First-principles data

At the OFR2 level, Cu₂Ag₂SnSb (#99) shows an E_f of 0.1 eV atom⁻¹.
According to AM05, VRh₂Ni (#123) has an E_f of -0.3 eV atom⁻¹.
According to LDA, CuAg2C3N3SeS2 (Cm) has an E_f of 0.2 eV atom⁻¹.
According to PET-OMAD-S (machine-learned potential), Pb₇S₃Se₄ (#160) has an E_f of -0.5 eV atom⁻¹.
According to PET-MAD-S 1.6 (machine-learned potential), Rb₂PtF₄Cl₂ (#139) has an E_f of -2.1 eV atom⁻¹.
According to PET-OMAD-S (machine-learned potential), Ca6SeTe3S2 (C2) has an E_f of -1.9 eV atom⁻¹.
Experimentally, CoSi2 (Fm-3m) has a formation enthalpy of -0.36 eV/atom. According to rVV10, cobalt disilicide (#123) has an E_f of -0.2 eV atom⁻¹.
At the r²SCAN level, Sn2SeTe (Pmmn) shows an E_f of -0.3 eV atom⁻¹.
At the HSE level, ordered Si₀.₇₅Ge₀.₂₅SSe (#1) shows an E_f of -0.5 eV atom⁻¹.
According to HSE, LuScGa₄S₈ (#12) has an E_f of -1.1 eV atom⁻¹.
At the r²SCAN+rVV10 level, 2H-VTe2 (P63/mmc) shows an E_f of -0.4 eV atom⁻¹.
At the HSE level, GaIn₃As₂BiSb (#8) shows an E_f of -0.2 eV atom⁻¹.
At the HSE level, Hf₂VSi₂Ge (#65) shows an E_f of -0.4 eV atom⁻¹.
According to mBEEF, ordered ScNiGe₀.₅Si₀.₅ (#187) (remark: doubtful: it includes the strain energy of another functional's geometry) has an E_f of -0.8 eV atom⁻¹.
At the PET-MAD-S 1.6 (machine-learned potential) level, NaInS2 (P3m1) shows an E_f of -1.1 eV atom⁻¹.
At the LAK level, Cu₃PtNi₂ (#156) (remark: doubtful: it includes the strain energy of another functional's geometry) shows an E_f of 0.0 eV atom⁻¹.
In experiments on Ti2Ga (P63/mmc), the formation enthalpy is -117 kJ/mol (give or take 0.015, by high-temperature direct synthesis calorimetry). According to PET-OMat-S (machine-learned potential), Ti₂Ga (#189) has an E_f of -0.3 eV atom⁻¹.
According to r²SCAN, CaCuF₆ (#148) has an E_f of -2.4 eV atom⁻¹.
At the GGA-PBEsol level, InSn₂ (#139) (remark: doubtful: it relaxed to a cell whose proportions differ from the given one's by over 8%) shows an E_f of 0.0 eV atom⁻¹.
According to LDA, ZnIn₃PTeSe₃ (#1) (remark: doubtful: it includes the strain energy of another functional's geometry) has an E_f of -0.4 eV atom⁻¹.
At the HSE level, RuRh₄Al₅ (#123) shows an E_f of -1.3 eV atom⁻¹.
At the rVV10 level, Ca₂LaSe₃ (#71) shows an E_f of -2.0 eV atom⁻¹.
According to vdW-DF, Ti₃In (#59) (remark: doubtful: it includes the strain energy of another functional's geometry) has an E_f of -0.1 eV atom⁻¹.
According to PET-OMat-S (machine-learned potential), LaNiSn (#194) has an E_f of -0.6 eV atom⁻¹.
At the r²SCAN level, Mg₂SbN (#166) shows an E_f of -0.7 eV atom⁻¹.
According to r²SCAN+D3(BJ), ordered Ba₀.₅Sr₀.₅SO₄ (#148) has an E_f of -2.5 eV atom⁻¹.
At the rSCAN level, Ga3AlPSb3 (Amm2) (remark: doubtful: it includes the strain energy of another functional's geometry) shows an E_f of -0.2 eV atom⁻¹.
According to r²SCAN, CaAgCuSi2 (I-4m2) has an E_f of -0.3 eV atom⁻¹.
According to r²SCAN, RbBeP (#194) has an E_f of -0.5 eV atom⁻¹.
According to PET-OMat-S (machine-learned potential), V4CrNi (P4/mmm) has an E_f of -0.1 eV atom⁻¹.
At the AM05 level, TiMo₃ (#123) shows an E_f of -0.1 eV atom⁻¹.
According to optPBE-vdW, TiNiGa (I4mm) has an E_f of -0.4 eV atom⁻¹.